Crystal, Symmetry, Case, Method, Remark, Highest optical phonon frequency at Γ [cm^-1], measured
ordered Ta0.5Nb0.5O2, "Cmmm, No. 65", -, SevenNet-l3i5 (machine-learned potential), without LO-TO splitting, 614, -
Sb2Te3 (diantimony tritelluride), "R-3m, No. 166", -3% (0001) biaxial strain, PET-MAD-S 1.6+D3(BJ) (machine-learned potential), without LO-TO splitting, 190, "unstrained Sb2Te3 (rhombohedral layered tetradymite type, R-3m): highest zone-centre phonon = 165.3 cm⁻¹ (single crystal, 300 K, Raman spectroscopy)"
SbTe4, "P4/mcc, No. 124", -, DFT-PBE, without LO-TO splitting, 153, -
ordered Hf0.5Zr0.5, "Cmmm, No. 65", -, PET-OMAD-S (machine-learned potential), without LO-TO splitting, 126, -
zinc gold gallium oxide ZnAuGaO4, "R3m, No. 160", -, MACE-MPA-0 (machine-learned potential), without LO-TO splitting, 487, -
titanium niobium molybdenum silicide Ti2NbMoSi8, "Pmm2, No. 25", -, PET-OMat-S (machine-learned potential), without LO-TO splitting, 445, -
osmium rhodium boride OsRh3B8, "Amm2, No. 38", -, SevenNet-l3i5 (machine-learned potential), without LO-TO splitting, 830, -
ordered Ga0.5Al0.5N, "R3m, No. 160", -, PBE+D3(BJ), without LO-TO splitting, 712, -
NaK3S2, Fd-3m, -, DFT (LDA), without LO-TO splitting, 214, -
Co9Rh, Amm2, -, PET-OMat-S (machine-learned potential), without LO-TO splitting, 260, -
lead germanide PbGe7, "Pmm2, No. 25", -, DFT-r2SCAN, without LO-TO splitting, 281, -
In3PSb2, "I-4m2, No. 119", -, DFT-PBE, without LO-TO splitting, 263, -